DFT results

## Al5InSb6 (space group P31m)
PET-OMAD-S+D3(BJ) (machine-learned potential) results
volume: 28.9 Å³/atom

## AgCuO₂ (space group P2₁/c)
PET-OMat-S (machine-learned potential) results
volume: 12.1 Å³/atom
experiment: volume 11.88 Å³/atom (diffraction)

## BaAg₂Al₂ (space group P4/nmm)
r2SCAN meta-GGA results
volume: 23.8 Å³/atom

## BaAuO₂ (space group C2/m)
r²SCAN+D3(BJ)-ATM results
volume: 23.0 Å³/atom